Simulation summary

According to Stillinger-Weber (force field), monoclinic ordered Hg0.5Zn0.5S (Cm, monoclinic) (ε_[010] = +3%, uniaxial) has an atomic volume of 23 A^3/atom.
According to rigid-ion Morse (force field), rhombohedral Mg2O6SiTi (R3, rhombohedral) (biaxial ε∥ = -0.8%, (10-10) plane) has an atomic volume of 10 A^3/atom.
At the r2SCAN meta-GGA level, trigonal BaCOSi (P3m1, trigonal) shows a N(E) within ~0.2 eV of EF of 0.771 states/eV per atom and an average vF of 2.445 10⁵ m/s.
At the DFT-LDA level, trigonal intermetallic Ir2Ag3Cu11 (P3m1, trigonal) shows an atomic volume of 13 A^3/atom.
At the DFT (PBE) level, Al3GaO6 (R32) (R32 order with 39% unlike pairs) shows an enthalpy of formation of -2.7 eV/atom.
According to GW (G0W0@PBE), rock-salt calcium telluride (Fm-3m, cubic) has a calculated Eg (direct) of 4.130 eV.
According to DFT (PBEsol), PbS (P63mc) (remark: doubtful: it includes the strain energy of another functional's geometry) has a ΔE relative to Cmcm of 30.26 meV/atom.
At the DFT (PBE) level, MgZnSi2O6 (Cm) shows a calculated band gap Eg of 3.5 eV.
According to DFT (PBEsol), orthorhombic chromium aluminum boride CrAl2B2 (Imm2, orthorhombic) has an atomic volume of 11 A^3/atom.
At the DFT (PBE) level, LuCr4Si8 (I4/mmm) shows an enthalpy of formation of -0.2 eV/atom.
According to PET-OMAD-S (machine-learned potential), Ca2In (Pnma) (+2% biaxial strain in the (001) plane) has an atomic volume of 32 A^3/atom. In the lab, unstrained Ca2In (Pnma) shows a volume of 32.53 Å³/atom (diffraction).
At the PET-OMAD-S (machine-learned potential) level, monoclinic copper indium tungsten oxide CuInW2O8 (C2/c, monoclinic) (biaxial ε∥ = -1%, (001) plane) shows an atomic volume of 11 A^3/atom. In experiments on unstrained CuInW2O8 (C2/c), the volume is 11.68 Å³/atom (diffraction).